With DFT-PBEsol, we obtain for the (0001) surface of TiGe (space group P63/mmc) (15.2 Å film) a work function of 4.65 eV.

With vdW-DF-C09, we obtain for a sheet of NbSn3S8 (space group P-3m1) (2 layers) (remark: doubtful: the cells may differ in a second way, such as a distortion that only some of them made, so their differences needn't come from the stated change) a work function of 5.82 eV.

With DFT (LDA), we obtain for a freestanding sheet of MnPSe3 (space group C2/m, #12) (2 layers) (remark: not the ground state) a work function of 5.23 eV.

With DFT-PBE, we obtain for the (001) surface plane of HfTi4N5 (space group I4/m, #87) (6.5 Å film) a work function of 2.76 eV.

With DFT-PBEsol, we obtain for the (110) surface plane of NiCu (space group C2/m, #12) (7.1 Å film) a work function of 4.52 eV.

With DFT-PBE, we obtain for the (110) surface plane of NbAs (space group I41md, #109) (7.3 Å film) a work function of 4.01 eV.

With DFT (LDA), we obtain for the (110) surface of RuCuAl2 (space group P4/mmm) (8.6 Å film) a work function of 4.88 eV.

Calculations on a (010) film of WMo (about 9 Å thick ({110} on the underlying cubic axes), with Nb for the outermost Mo) with DFT-PBEsol yield a work function of 4.74 eV.

With RPBE, we obtain for the (11-20) surface plane of delafossite PdCoO2 (8.6 Å film) a work function of 4.28 eV. In the lab, PdCoO2 (R-3m) shows a work function of 7.8 eV (single crystal, (0001) face, scanning tunnelling microscopy).

Calculations on the (010) surface plane of Ti2TaMo3 (space group Cmmm, #65) (4.6 Å film) with WC yield a work function of 4.32 eV.

Calculations on the (10-10) surface plane of SiC (space group P63/mmc, #194) (7.4 Å film) with r2SCAN+rVV10 yield a work function of 6.25 eV. When SiC (phase not stated) is measured, the work function is 3.5 eV (effective Richardson value, thermionic emission).

With DFT (LDA), we obtain for the (001) surface plane of ScZr2C3 (space group I4/mmm, #139) (13.8 Å film) a work function of 4.65 eV.

With DFT (LDA), we obtain for the (0001) surface plane of rhombohedral Sb (space group R-3m, #166) (11.0 Å film) a work function of 4.56 eV. When Sb (rhombohedral, R-3m) is measured, the work function is 4.55 eV.

With DFT-PBEsol, we obtain for a (11-20) slab of WP (about 10 Å thick) a work function of 4.80 eV.

With DFT (LDA), we obtain for a freestanding sheet of SnGeSe4 (space group P2/m, #10) (2 layers) (remark: doubtful) a work function of 5.85 eV.

With AM05, we obtain for the (110) surface plane of AuPt (space group P4/mmm, #123) (7.9 Å film) a work function of 5.53 eV.

Calculations on the (110) surface plane of BeCo (space group Pm-3m, #221) (7.3 Å film) with rSCAN (remark: doubtful) yield a work function of 4.95 eV.

Calculations on the (11-20) surface plane of TaC (space group P63mc, #186) (3.4 Å film) with DFT-PBE (remark: doubtful) yield a work function of 3.83 eV. In experiments on TaC (Fm-3m), the work function is 3.7 eV (approximate, in vacuum).

Calculations on the (11-20) surface of MoSi3C4 (space group P3m1) (7.7 Å film) with DFT-PBEsol yield a work function of 4.77 eV.

With DFT (LDA), we obtain for the (100) surface plane of CaZnBiF (space group P4/nmm, #129) (6.3 Å film) (remark: doubtful) a work function of 3.01 eV.

Calculations on the (001) surface plane of V2Cl (space group C222, #21) (5.7 Å film) with DFT-PBE yield a work function of 4.61 eV.

With DFT (LDA), we obtain for the (010) surface plane of LiMg2Sn (space group Cm, #8) (9.7 Å film) a work function of 3.44 eV.

Calculations on the (11-20) surface plane of AgAuSSe (space group R3m, #160) (6.0 Å film) with DFT (LDA) yield a work function of 5.54 eV.

Calculations on a (111) slab of Sn (about 8 Å thick, with Sb for the outermost Sn) with DFT-HSE06 (remark: doubtful: this k-mesh is coarse for a metal) yield a work function of 4.60 eV.